First-principles data

formula, space group, system, functional, remark, volume [Å³/atom], measured
C16H11BrO, #14, at p = 3 GPa, rVV10, doubtful: the cell isn't fully relaxed, 9.0, "C16H11BrO (P21/c) at ambient pressure: volume = 10.64 Å³/atom (153 K, diffraction)"
AlIrNbLi, #216, -, GGA-PBEsol, -, 14.3, -
CuBa2LiO4, #123, -, N12, -, 14.9, -
CuBaPTe4, #82, -, r²SCAN0, -, 36.9, -
Li3CuF6, R3, -, SevenNet-0 (machine-learned potential), -, 10.1, -
HgZn3Ca3, #44, -, HISS, -, 26.2, -
Nb3Co2Rh, Cm, at 12 GPa, GGA-PBEsol, -, 13.6, -
PbHgSSe, #10, at p = 6 GPa, r²SCAN, -, 23.2, -
PdBaSiGe2, #107, +0.75% (001) biaxial strain, GGA-PBEsol, -, 20.6, -
FeCeSi, #129, -, GGA-PBEsol, -, 17.4, -
Al4NP2As, #25, -, SevenNet-l3i5 (machine-learned potential), -, 18.0, -
Zn7Ru, #225, -2% strain applied along the [001] axis, r²SCAN, -, 13.7, -
Fe2ZrGe, #225, -, SevenNet-0 (machine-learned potential), -, 13.9, -
GaAuY, #12, -, r²SCAN+rVV10, -, 20.4, -
C2H8MgN2O4S2, #14, at p = 2 GPa, r²SCAN+D3(BJ), -, 10.7, C2H8MgN2O4S2 (P21/c) at ambient pressure: volume = 12.83 Å³/atom (diffraction)
MgSn3O4, #38, -, r²SCAN+rVV10, -, 17.1, -
CdBH5, C2/c, -, HSE, -, 10.5, -
MoInNaF6, #149, -, r²SCAN, doubtful: the cell isn't fully relaxed, 17.4, -
BiIn2S4, #74, +3% strain applied along the [010] axis, r²SCAN, -, 26.0, -
C2N2S3, #62, at p = 6 GPa, optPBE-vdW, -, 15.5, C2N2S3 (Pnma) at ambient pressure: volume = 19.37 Å³/atom (diffraction)
SnCoO3, #148, -2% strain applied along the [0001] axis, HSE, -, 11.3, -
BiAuCs2, #63, +1.5% (100) biaxial strain, GGA-PBEsol, -, 43.4, -
Al2STe2, #44, -, HSE, -, 29.7, -
Al2InSc2N5, #160, at p = 1.5 GPa, r²SCAN, -, 10.4, -
PtZrS4, #10, +1% strain applied along the [001] axis, rVV10, -, 21.2, -
HfInAlMgO6, #146, -, r²SCAN+rVV10, -, 10.9, -
Eu2STe, P4/mmm, +1% uniaxial strain along [100], GGA-PBEsol, -, 28.3, -
GaAlIn3PAs4, #5, -3% (100) biaxial strain, r²SCAN, -, 24.7, -
VSeS, #6, -, r²SCAN+D3(BJ), -, 18.8, -
Ti2PtNiGe2, R3m, -, DFT-LDA, -, 15.7, -
KRhSe2, R-3m, +2% uniaxial strain along [0001], r²SCAN, -, 23.1, -
UNi4In, F-43m, +0.5% uniaxial strain along [110], GGA-PBEsol, -, 13.8, -